Simulation summary

When PtPdGeSi (Pmn21, no. 31) is calculated with MACE-MPA-0 (machine-learned potential), the volume is 15.8 Å³/atom.

When V6InSb (Pm-3, no. 200) is calculated with r2SCAN meta-GGA, the volume is 14.9 Å³/atom.

Experiment gives ScCuS2 (P3m1) a volume of 18.40 Å³/atom (diffraction). When ScCuS2 (P-421m, no. 113) is calculated with HSE06 hybrid DFT, the volume is 17.8 Å³/atom.

We ran MS-PBEl on CdLaAuGa (F-43m) and found that its volume is 22.5 Å³/atom.

Experimentally, NaBiF6 (R-3) has a volume of 16.36 Å³/atom (diffraction). We ran r2SCAN meta-GGA on NaBiF6 (R-3) (remark: doubtful) and found that its volume is 15.2 Å³/atom.

We ran r2SCAN meta-GGA on NiCo2SiGe (P-6m2) and found that its volume is 12.0 Å³/atom.

We ran optB86b-vdW on SrNiSn2Si (I4mm, no. 107) and found that its volume is 22.0 Å³/atom.

When L12 titanium trialuminide is calculated with r2SCAN meta-GGA, the volume is 15.5 Å³/atom.

In experiments on Sn2S3 (Pnma), the volume is 23.28 Å³/atom (diffraction). When Sn2S3 (tin sesquisulfide) (C2/m, no. 12) is calculated with rVV10 (remark: doubtful: it relaxed to a cell whose proportions differ from the given one's by over 8%), the volume is 24.0 Å³/atom.

We ran PET-OMat-S (machine-learned potential) on MnFePt2Ni4 (C222, no. 21) and found that its volume is 12.4 Å³/atom.

When pseudocubic Si3P4 (P-43m, no. 215) ((110) biaxial strain, ε = +0.75%) is calculated with r2SCAN meta-GGA, the volume is 18.9 Å³/atom.

When Cs2CaZnAs2 (P-4m2, no. 115) is calculated with HSE06 hybrid DFT, the volume is 32.9 Å³/atom.